Simulation summary

Calculations on niggliite (SnPt) with DFT-r2SCAN yield a volume of 20 Å³ per atom. In experiments on it, the volume is 19.81 Å³/atom (diffraction).

With r2SCAN+D3(BJ), we obtain for BiSn₆As₃ in R3̄m a volume of 32 Å³ per atom.

Calculations on SrCaVO4 in I4mm with DFT-PBE yield a volume of 13 Å³ per atom.

With DFT (LDA), we obtain for wurtzite cadmium selenide in P6₃mc a volume of 27 Å³ per atom. When it is measured, the volume is 28.05 Å³/atom (diffraction).

With CHGNet 0.3.0 (machine-learned potential), we obtain for TaInAg₂O₅ in P4mm a volume of 15 Å³ per atom.

Calculations on Co3Pd in P-3m1 with MEAM (force field) yield a volume of 12 Å³ per atom.

Calculations on AlGa₂ScN₄ in P4̄2m ((001)-plane biaxial strain: -1%) with PET-OMAD-S (machine-learned potential) yield a volume of 12 Å³ per atom.

With DFT-r2SCAN, we obtain for Al₂GaInSc₈N₁₂ in P1̄ ((001)-plane biaxial strain: -4.5%) a volume of 10 Å³ per atom.

With MACE-MPA-0 (machine-learned potential), we obtain for TiZrBa₂O₆ in Pmm2 ((001)-plane biaxial strain: -0.75%) a volume of 14 Å³ per atom.

Calculations on SrIn2 in P63/mmc (-2% uniaxial strain along [1-100]) with PET-OMAD-S (machine-learned potential) yield a volume of 28 Å³ per atom.

Calculations on Li₂N₂S₃O₃ in C2 (+2% uniaxial strain parallel to [100]) with DFT (LDA) yield a volume of 13 Å³ per atom.

Calculations on LuCsC₂O₆ in C2/c (at 20 GPa) with MS2 yield a volume of 11 Å³ per atom.

Calculations on NaMgF3 in Pnma with DFT (LDA) yield a volume of 11 Å³ per atom. As measured, it has a volume of 11.29 Å³/atom (300 K, diffraction).

Calculations on hcp zinc with DFT-PBEsol yield a volume of 14 Å³ per atom. Experiment gives Zn (P63/mmc) a volume of 15.21 Å³/atom (diffraction).

With r2SCAN+SOC, we obtain for VZrC₂ in R3̄m a volume of 11 Å³ per atom.

With CHGNet 0.3.0 (machine-learned potential), we obtain for TiYLa₂O₆ in P4/mmm (at 8 GPa) a volume of 14 Å³ per atom.

Calculations on Cs₂NaYCl₆ (cesium sodium yttrium chloride) in Fm3̄m with DFT-PBE yield a volume of 32 Å³ per atom. When Cs2NaYCl6 (Fm-3m) is measured, the volume is 30.97 Å³/atom (diffraction).

With DFT-r2SCAN, we obtain for Ti₂BiLuO₆ in P4/mmm (at 4 GPa) a volume of 12 Å³ per atom.

Calculations on antifluorite magnesium germanide with DFT-r2SCAN yield a volume of 21 Å³ per atom.

With DFT-PBE, we obtain for L10 NiFe (-1% uniaxial strain parallel to [110]) a volume of 11 Å³ per atom. Experimentally, unstrained NiFe (P4/mmm) has a volume of 11.49 Å³/atom (diffraction).

Calculations on AlInP₂ in Pmc2₁ with PET-OMat-S (machine-learned potential) yield a volume of 23 Å³ per atom.

With SevenNet-l3i5 (machine-learned potential), we obtain for PdCuAgCo in P3m1 ((0001)-plane biaxial strain: +2.4%) a volume of 16 Å³ per atom.

With PET-OMAD-S (machine-learned potential), we obtain for Al₂LuScO₆ in Pmma (at 4 GPa) a volume of 10 Å³ per atom.

With DFT-r2SCAN, we obtain for zinc-blende gallium arsenide in F4̄3m ((001)-plane biaxial strain: +1%) a volume of 23 Å³ per atom. In the lab, unstrained GaAs (F-43m) shows a volume of 22.59 Å³/atom (diffraction).